Computed values

formula & space group & observed & theory & result \\
\hline
hcp Co & - & ordered moment = 1.71 μB (powder, for Co), saturation magnetisation = 1.81 T (bulk) & r²SCAN & largest atomic moment 1.89 μB; magnetisation 1.92 T; size of the spin polarisation at Fermi level 68 %; lead of parallel spins over the best other order 141 meV per magnetic atom \\
TcMo₂Ba₄O₁₂ & R-3m & - & r2SCAN+U & volume 14 Å³ per atom \\